Simulation summary

| Crystal | Space group | Case | Method | Remark | Result | measured |
|---|---|---|---|---|---|---|
| GeSiW | Amm2 | - | PBEsol | - | E$_{form}$ -0.22 eV atom⁻¹ | - |
| Mo$_2$N | R-3m | - | r2SCAN | - | DOS near E$_F$ (about ±0.2 eV) 0.548 states/eV per atom; Fermi velocity averaged over the Fermi surface 4.048 10⁵ m/s | - |
| SnO | Pmn21 | sheet, 4 layers | HSE06 | - | IP 5.43 eV | SnO (P4/nmm): ionisation energy = 4.65 eV (film, p-type, measured in air, photoelectron spectroscopy in air) |
| B2 RhAl | Pm-3m | (110) surface, 17.0 Å film | PBEsol | - | DOS near E$_F$ (about ±0.2 eV) 0.305 states/eV per atom | - |
| GaAl5N6 | P31m | (10-10) surface, 9.4 Å film | PBEsol | - | calculated VBM–CBM gap 2.81 eV | - |
| As$_3$IZn$_2$ | C2/c | - | PET-MAD-S 1.6 (machine-learned potential) | - | V/N 23.7 Å^3/atom | - |
| CdO$_2$Zn | P4/mmm | (110)-oriented surface, 4.5 Å thin film | PBEsol | - | DOS near E$_F$ (about ±0.2 eV) 0.057 states/eV per atom | - |
| wurtzite ZnSe | P63mc | (10-10) surface, 10.3 Å film | SevenNet-0 (machine-learned potential) | - | γ$_{surf}$ 0.31 J m-2 | ZnSe (F-43m): surface energy = 0.6 J/m² ((110) face, fracture energy, fracture experiments) |
| CGe | P6$_3$/mmc | nanosheet, 2 monolayers | rev-vdW-DF2 | - | conduction band minimum below the vacuum level 4.01 eV | - |
| AlCo$_4$Ga$_3$ | Im-3m | - | PBE | - | B$_0$ 179 GPa | - |
| BiSbSTe2 | - | sheet | optB86b-vdW | - | conduction band minimum below the vacuum level 4.49 eV | - |
| In | - | (001) thin film, approximately 12 Å thick | WC | - | WF 3.97 eV | - |
| Hf$_2$S$_3$Se | P3m1 | As substitutional on S (AsS) (site 3 of 3), 1 out of 12 | PBE+D3(BJ) | doubtful | cell spin magnetic moment 0.215 Bohr magnetons; largest local spin magnetic moment μ$_{spin}$ 0.039 Bohr magnetons | - |
| AlIn$_3$ | I4/mmm | - | PBE | doubtful | DOS near E$_F$ (about ±0.4 eV) 0.425 states/eV per atom | - |
| α-GeSe | - | nanosheet, 3 monolayers | PBE0@PBE | - | IP 5.12 eV | GeSe (orthorhombic (GeS-type, Pnma)): ionisation energy = 5.47 eV (photoemission) |
| rutile HfO$_2$ | P4$_2$/mnm | C substitutional on O (CO), 1 out of 16 | PBEsol | - | cell spin magnetic moment 2 Bohr magnetons | - |
| SnSi2 | I4/mmm | (110) surface, 9.4 Å film | MACE-MPA-0 (machine-learned potential) | - | γ$_{surf}$ 0.48 J m-2 | - |
| MoS$_3$Se$_3$W$_2$ | Cm | - | rev-vdW-DF2 | - | E$_{form}$ -0.80 eV atom⁻¹ | - |
| Mg$_5$O$_6$Zn | C2/m | neutral Mg-site vacancy (VMg) (site 1 of 3), 24 atoms per supercell | PBE0 | - | calculated energy of the lowest unoccupied state relative to the highest occupied state 0.000 eV; cell spin magnetic moment 2 Bohr magnetons; largest local spin magnetic moment μ$_{spin}$ 0.329 Bohr magnetons | - |
| L10 NiZn | - | (110)-oriented surface, 5.8 Å thin film | WC | doubtful: it includes the strain energy of another functional's geometry | γ$_{surf}$ 1.87 J m-2 | - |
| SnSi5Ge6 | Pm | Ga substituting for Si (site 4 of 5), 1 in 10 | r2SCAN | - | energy of substitution 0.11 eV | - |
| Hf$_3$S$_5$Se | - | nanosheet | PBE | - | E$_{form}$ -1.54 eV atom⁻¹ | - |
| Pd2Pt4Ge3 | Amm2 | (010) surface, 17.4 Å film | AM05 | doubtful: it includes the strain energy of another functional's geometry | γ$_{surf}$ 1.67 J m-2 | - |
| MgS$_2$SeZn$_2$ | I-4m2 | (100)-oriented surface, 6.0 Å thin film | PBE+D3(BJ) | - | IP 5.80 eV | - |